DFT results

DFT (PBE) run on ScAlN2 (space group P-4m2) finished: conduction-band effective mass = 0.63 m0
DFT (PBEsol) run on body-centered cubic Ba, under 3 GPa pressure (remark: doubtful) finished: DOS within ~0.2 eV of E_F = 1.114 states/eV per atom
DFT (PBEsol) run on TiAl3 (space group Cmmm), lattice fixed to that of CuAl3 finished: electron-phonon resistivity at 300 K = 10.5 μΩ-cm [experiment: unstrained TiAl3 (phase not stated): resistivity 16.5 μΩ cm (fused sample)]
DFT (PBEsol) run on hcp Os, under 6 GPa pressure finished: DOS within ~0.2 eV of E_F = 0.576 states/eV per atom, avg. Fermi velocity v_F = 8.143 10⁵ m/s, modulus of rigidity (Hill average) = 296.1 GPa, isotropic Young's modulus in the Voigt–Reuss–Hill (VRH) scheme = 732.3 GPa, C11 = 842.8 GPa, C12 = 264.9 GPa [experiment: Os (P63/mmc) at ambient pressure: shear modulus 275.2 GPa (single crystal, Hill average of measured single-crystal constants), Young's modulus 675.2 GPa (single crystal, Hill average of measured single-crystal constants), C11 749.5 GPa (single crystal, 300 K), C12 229.9 GPa (single crystal, 300 K)]